Computed values

| Crystal | Symmetry | experiment | Method | Remark | Energy of formation [eV/atom] |
|---|---|---|---|---|---|
| Hf2TaV3N6 | R32 | - | r²SCAN | - | -1.31 |
| GaGeSb2 | R-3m | - | LAK | - | 0.22 |
| B1 ZnSe | - | ZnSe (F-43m): formation enthalpy -163 kJ/mol (298 K) | PET-OMAD-S (machine-learned potential) | - | -0.42 |
| InGa2AlAs4 | P3m1 | - | PET-MAD-S 1.6 (machine-learned potential) | - | -0.44 |
| In3Al4As7 | R3m | - | PBEsol | - | -0.31 |
| AlZnSn | P63mc | - | r²SCAN | - | 0.20 |
| Ag3AuSe2 | R32 | Ag3AuSe2 (I4132): formation enthalpy -77.17 kJ/mol (powder, 298.15 K, EMF of solid-state galvanic cells) | r2SCAN+D4 | - | -0.05 |
| ScInW2O8 | P-3m1 | - | r²SCAN | - | -2.46 |
| LaRu2Cu2C | P4/mmm | - | HSE06 | - | -0.11 |
| InAl4As4Sb | Imm2 | - | optB88-vdW | doubtful: it includes the strain energy of another functional's geometry | -0.41 |
| Ag3SbO4 | P-43n | - | AM05 | - | -0.44 |
| CaYCuGa | F-43m | - | r2SCAN+rVV10 | - | -0.36 |
| Sc3IrRuTl | I4/mmm | - | vdW-DF | doubtful: it includes the strain energy of another functional's geometry | -0.69 |
| CdWN2 | P63/mmc | - | PET-OMAD-S (machine-learned potential) | - | -0.23 |
| AlPO4 | Cmmm | AlPO4 (phase not stated): formation enthalpy -1733 kJ/mol (298 K) | OFR2 | - | -2.37 |
| YRuIrSi2 | I-4m2 | - | r²SCAN | - | -1.12 |